Simulation summary

Task: estimate the r2SCAN result for Ca3As2P (P-62m) (-1.5% strain applied along the [0001] axis).
Answer: mean strain normal to the load axis 0.270 %

Task: estimate the PBEsol result for Hf3NiN (Cmcm).
Answer: min. optical phonon freq. at Γ (imag. as negative) 80.59 cm-1

Task: estimate the HSE06 result for NaCaLaCl6 (P3).
Answer: computed VBM–CBM gap 6.1 eV

Q: What does MACE-MPA-0 (machine-learned potential) give for Sc4Ag4Al3Ga (Imm2) (remark: doubtful: the cell and its end members may not have kept one structure)?
A: The energy relative to the composition-weighted average of ScAgGa and ScAgAl in their P-6m2 forms is -0.384 meV atom⁻¹.

Q: What does r2SCAN give for AgTaO3 (C2/m) ((010)-plane biaxial strain: +1.6%)?
A: The cell length a is 9.676 Å, the b is 8.221 Å, the c is 7.330 Å, the density is 7.693 g cm⁻³, the mean nearest-neighbour (NN) spacing is 1.970 Å and the smallest first-neighbour distance of oxygen is 1.814 Å.
Experimentally, unstrained AgTaO3 (perovskite type) has a density of 9.244 g/cm³ (X-ray cell volume).

Task: estimate the HSE12s result for HgInPTe (R3m) (+3% biaxial strain in the (10-10) plane, other dimensions held) (remark: doubtful: the gap is so narrow that the bands may be crossed or inverted).
Answer: computed direct gap Eg,dir 0.137 eV

Q: What does PBEsol give for SrCa5O6 (C2/m) ((001)-plane biaxial strain: -0.5%)?
A: The total (electronic + ionic) dielectric constant is 17.

Q: What does HSE06+D3 give for ε-InSe (P-6m2)?
A: The computed direct gap Eg,dir is 1.219 eV.
In experiments on it, the band gap is 1.31 eV (4 K, near-band-edge photoluminescence peak).